Computed values

trigonal YCu2InO4 (P-3m1, No. 164) by r²SCAN -> energy offset between the first and second valence bands 0.00 eV
La2ScPt4Ge3 (P-4m2) by r²SCAN -> optical dielectric constant (real part, 633 nm) 3.8, imaginary dielectric function ε2(633 nm) 12
monoclinic V4Ga3Al2 (C2/m, No. 12) by r²SCAN -> average partial charge on vanadium by Bader partitioning 0.44 e, average partial charge on gallium by Bader partitioning -0.80 e, average partial charge on aluminum by Bader partitioning 0.32 e
tetragonal Ca2BiAs (P4/mmm, No. 123) by r2SCAN+rVV10 -> first-neighbor distance r(Ca–As) 3.08 Å, first-neighbor distance r(Ca–Bi) 3.50 Å
monoclinic Au3P11 (Cm, No. 8) by r²SCAN -> elastic shear modulus 42.8 GPa, elastic modulus (E) 106 GPa, Poisson's coefficient ν 0.24, density ρ 5.58 g/cm3, K 66.7 GPa, universal anisotropy factor AU 0.65
Ca2Au3Ga4Sb (P-4m2) by r²SCAN -> density ρ 8.40 g/cm3
triclinic SbCl2F5 (P-1, No. 2) by r2SCAN+rVV10 -> mean Sb Bader volume 8.5 Å³, mean Cl Bader volume 29.8 Å³, mean F Bader volume 16.2 Å³
scheelite-type potassium periodate by r²SCAN -> volume per atom 17.2 Å3/atom; vs measured: volume = 17.49 Å³/atom (diffraction)
triclinic KYP2S6 (P-1, No. 2) by r²SCAN -> me* 1.40 m₀
orthorhombic FrCuMgSe2 (Cmme, No. 67) by r2SCAN with spin–orbit coupling -> valence-band spin splitting 0.00 meV, spin-splitting parameter α of the valence band 0.00 eV Å, spin-splitting energy ΔE (CB) 0.00 meV, conduction band spin splitting parameter αc 0.00 eV Å
triclinic Sr6MgW4O18 (P1, No. 1) by r2SCAN+U -> occupation n_5d per W atom 3.1, normalized first moment of the occupied W 5d projected density of states about the VBM -5.89 eV, occupation n_2p per O atom 5.1, normalized first moment of the occupied O 2p projected density of states about the VBM -4.31 eV
GdAlO3 perovskite (Pnma) by r²SCAN -> largest sphere-integrated spin magnetisation 6.86 μB, E(best non-AM order) − E(best AM order) -0.9 meV per magnetic atom; vs measured: ordered moment = 6.1 μB (for Gd, below 0.83 of the Néel temperature, neutron diffraction)